AM05 run on TlInN2 (Cm), sheared by +3% between the [001] and [010] axes finished: ΔE vs. the undeformed cell = 2.102 meV atom⁻¹, shear stress τ = 1.368 GPa
MEAM (force field) run on Fe4Co (Fmmm) finished: mean atomic volume = 11.6 Å³ per atom
HSE06@PBE run on GeO2 (Cc), +1.5% (001) biaxial strain finished: calculated band-gap energy = 5.12 eV [experimental value: unstrained GeO2 (rutile, P42/mnm): band gap = 4.6 eV (single crystal, spectroscopic ellipsometry)]
PBE run on paraelectric LiNbO3 (R-3c), -1% (11-20) biaxial strain finished: unit cell dimension a = 5.191 Å, unit-cell edge length c = 13.64 Å, calculated density = 4.590 g/cc, average nearest-neighbor distance = 1.974 Å, shortest bond length from Li to its first coordination sphere = 1.969 Å, maximum distance from Li to its first-shell neighbors = 1.980 Å [experimental value: unstrained LiNbO3 (R-3c): a = 5.138, c = 13.499 Å (diffraction); unstrained LiNbO3 (R3c): density = 4.7 g/cm³ (single crystal, Li-deficient)]
PBE0@PBE run on Ga2TeSe (P-6m2) finished: calculated min. direct gap = 1.353 eV [experimental value: GaTe0.5Se0.5 (alloy, monoclinic, C2/m): band gap = 1.8 eV (nanostructure, photoluminescence)]
PBE+U run on Cu2MnV3O8 (P31c) finished: maximum local spin moment = 4.580 μB
LDA run on ordered Mg0.75Zn0.25S (C2/m), -1.2% (010) biaxial strain finished: effective mass of electrons = 0.31 m_e
r2SCAN run on BiSi2NbO8 (I-4m2) finished: effective mass of electrons = 1.59 m_e
PBEsol run on ZrTiN2 (P-6m2), +1.5% biaxial strain in the (0001) plane finished: out-of-plane strain ε⊥ for the (0001) orientation = -0.590 %
HSE06 run on rutile TiO2, uniaxial strain ∥ [110]: +1.5% finished: calculated min. direct gap = 3.323 eV [experimental value: unstrained TiO2 (rutile, P42/mnm): smallest direct gap = 3.2 eV]
PBEsol run on La2CrO6 (I-42m), -1.5% (001) biaxial strain (remark: doubtful) finished: mh* (harmonic average over directions) = 2.467 m_e
WC run on NbCrN2 (P-6m2) finished: net magnetization = 0.16 μB per atom
PBE run on defect pyrochlore CsW2O6 finished: density of states within about 0.4 eV of the Fermi energy = 0.506 states/eV per atom
r2SCAN run on cubic La2O3 (remark: doubtful) finished: mh* (harmonic average over directions) = 1.753 m_e
r2SCAN run on Ru2FeBi (Fm-3m) finished: net magnetization = 1.19 μB per atom
PBE+D3(BJ) run on mitrofanovite Pt3Te4, +1.6% (0001) biaxial strain finished: calculated band-gap energy = 0.00 eV [experimental value: unstrained Pt3Te4 (trigonal layered mitrofanovite, R-3m): band gap = 0 eV (metallic, no gap)]